| crystal | space group | system | method | V/N [A^3/atom] | experiment |
|---|---|---|---|---|---|
| VSbO5 | P4_12_12 | - | r2SCAN+rVV10 | 15.4 | - |
| CuGeO3 | R-3 | - | r2SCAN+U | 17.1 | CuGeO3 (Pmma): volume 11.95 Å³/atom (diffraction) |
| AuCrO2 | R-3m | - | r2SCAN | 12.0 | - |
| MgSiF6 | R-3 | - | r2SCAN | 11.1 | - |
| Tl2WO6 | Aea2 | - | r2SCAN | 13.4 | - |
| Bi2P3N7 | P-421m | - | r2SCAN | 12.2 | - |
| LiHgZn7GaSe2S8 | P21 | - | r2SCAN+rVV10 | 20.6 | - |
| Zr2Ir4ZnAl | I4/mmm | - | r2SCAN | 15.7 | - |
| Lu5GaTe4 | I4/m | - | r2SCAN | 27.0 | - |
| Y5GaTe4 | P-1 | - | r2SCAN+rVV10 | 28.5 | - |
| AuIn5Se8 | P-42m | - | r2SCAN+rVV10 | 28.0 | - |
| Ga2GeSe2Br2 | R-3m | - | r2SCAN+rVV10 | 26.4 | - |
| BSe | C2/m | - | HSE06+D3 | 15.8 | - |
| Nb4Mo7Au6Si20 | I4/mmm | - | r2SCAN | 14.4 | - |
| PrH2 | Fm-3m | spin-restricted | r2SCAN+rVV10 | 14.2 | PrH2 (Fm-3m): volume 13.99 Å³/atom (diffraction) |
| LiBe2AlTe4 | Pc | - | r2SCAN | 26.0 | - |